PBE+SOC gives a 2D sheet of MoSSe (+1% biaxial strain in its plane) (remark: doubtful) an electron affinity of 3.74 eV. DFT-PBE gives TiPtSi (F-43m) (+1% uniaxial strain along [001]) a calculated smallest direct gap of 1.681 eV. DFT-r2SCAN predicts that Ta2WTiSi4 (Pmm2) has a formation energy of -0.23 eV/atom. DFT-PBEsol predicts that lanthanum yttrium oxide (P3m1) (at 5 GPa) has a lowest optical phonon at the zone centre (negative if imaginary) of 127.2 cm⁻¹ and a mean electronic relative permittivity of 4.762. r2SCAN+rVV10 gives Sn4SiC3 (Pmm2) (at 2 GPa) a density of states within about 0.2 eV of the Fermi level of 0.317 states/eV per atom. DFT-r2SCAN predicts that RuCoSi4 (R-3m) (at 7.5 GPa) has a density of states within about 0.2 eV of the Fermi level of 0.321 states/eV per atom. PBE+D3 predicts that a sheet of ZnSnO2 (remark: doubtful) has an electron affinity of 2.16 eV. DFT-PBEsol gives GeMoO5 (Pmn21) (+1.5% uniaxial strain along [010]) a longest distance from Ge to its first shell of neighbours of 2.160 Å and a mean transverse strain of -0.233 %. DFT-PBE gives fcc cobalt a volume of 10.9 Å³/atom. In the lab, it shows a volume of 11.17 Å³/atom (diffraction). DFT (LDA) gives NiAs-type molybdenum mononitride a lattice constant a of 2.817 Å, a lattice constant c of 5.624 Å, a density of 9.451 g/cm³ and a mean distance to the nearest neighbour of 2.150 Å. Experiment gives MoN (hexagonal) a density of 9.2 g/cm³ (298 K). DFT (LDA) predicts that SnGe (P3m1) has a volume of 27.8 Å³/atom. DFT-PBE gives magnesium germanium phosphide (I-42d) a mean electron effective mass of 0.36 m_e. DFT-PBEsol gives indium fluoride (Pm-3m) (-3.6% biaxial strain in the (001) plane) a mean electron effective mass of 0.42 m_e. MACE-MPA-0 (machine-learned potential) predicts that Zn2SeTe (R-3m) has a bulk modulus of 59 GPa. DFT-PBE predicts that Fe2CoNi2 (R-3m) has a calculated band gap of 0.00 eV. DFT-PBEsol gives MgCdZnS3 (P3m1) (+1.2% biaxial strain in the (0001) plane) a mean electron effective mass of 0.17 m_e.